First-principles data

CsGeTaS₅(100) in No. 2, film 13.2 angstroms in thickness; HSE06; theoretical band gap: 2.23 eV; vs measured: bulk CsGeTaS5 (triclinic): band gap = 1.99 eV
CuPt₅Mg₄(110) in No. 123, film 8.3 angstroms in thickness; N12 (remark: doubtful); density of states within about 0.2 eV of the Fermi level: 0.344 states/eV per atom
ordered CdSiSb₁.₅As₀.₅ in No. 5; HSE06; formation energy: -0.04 eV/atom
FeZn₅Hg₃Se₉ in No. 8, dopants on nearby sites; r2SCAN+rVV10; net spin moment of the cell: 8.014 μB; largest spin moment on one atom: 3.454 μB
TiSrN₂(100) in No. 129, film 17.3 angstroms in thickness; PBEsol; theoretical band gap: 1.02 eV; vs measured: bulk TiSrN2 (P4/nmm): band gap = 1.63 eV (polycrystal, optical absorption edge)
Co₈RhTa₃ in No. 10, Ti_{Ta} (next to 10 Co and 2 Rh), 1/6 substitution; r²SCAN; density of states within about 0.4 eV of the Fermi level: 0.836 states/eV per atom
PbCsI₂Cl in No. 31; r²SCAN; mean electron effective mass: 0.63 m_e
Mg3BN3 in P4/mmm; HSE06; formation energy: -0.85 eV/atom